First-principles data

When a (001) film of SrMg2Ag (about 13 Å thick, with Cd for the outermost Mg) is calculated with hybrid DFT (HSE06), the calculated band gap is 0.00 eV.
We ran DFT (r2SCAN) on Cu4Li3 (C2/m, #12) and found that its calculated band gap is 0.00 eV.
We ran BLYP on RuNi2Cu(11-20) surface (R3m, #160) (film thickness 5.1 Å) and found that its calculated band gap is 0.00 eV.
When the (10-10) surface of SrSn2Se3 (P-3m1) (14.8 Å film) is calculated with HSEsol, the calculated band gap is 0.97 eV.
We ran hybrid DFT (HSE06) on a (010) film of AcLaS4 (~8 Å thick, indexed on the ordered crystal's axes, outermost Ac replaced by Sc) and found that its calculated band gap is 2.01 eV.
We ran rVV10 on a sheet of Hf2TiSe4Te2 (C2/m, #12) (layer number N = 1) and found that its calculated band gap is 0.00 eV.
When Ga2TeS (P63mc) is calculated with HSE06+D3(BJ), the calculated band gap is 1.47 eV.
We ran HISS on fluorite NpO2 and found that its calculated band gap is 4.04 eV. Measurements on NpO2 (Fm-3m) find a band gap of 2.85 eV (film, 295 K, optical absorption).
We ran HISS on Fe5Co (P-1, #2) and found that its calculated band gap is 0.00 eV.
When AlB2-type ScB2 (P6/mmm, #191) is calculated with hybrid DFT (HSE06), the calculated band gap is 0.00 eV. In experiments on it, the band gap is 0 eV (a metal, no gap).
When CuClI (P-1) is calculated with DFT (r2SCAN), the calculated band gap is 0.00 eV.
We ran DFT-PBEsol on the (100) surface of CoNi4Cu5 (C2/m) (18.6 Å film) and found that its calculated band gap is 0.00 eV.
We ran hybrid DFT (HSE06) on Pb2SO4F2(001) surface (C2/c, #15) (film thickness 12.3 Å) and found that its calculated band gap is 5.27 eV.
We ran r²SCAN+D3(BJ)-ATM on NbVMo3(001) surface (Cmcm, #63) (film thickness 8.8 Å) and found that its calculated band gap is 0.00 eV.
When CsZnInCl6 (P312, #149) is calculated with hybrid DFT (HSE06), the calculated band gap is 5.16 eV.
When MnAl6Si2 (P-62m, #189) is calculated with hybrid DFT (HSE06), the calculated band gap is 0.00 eV.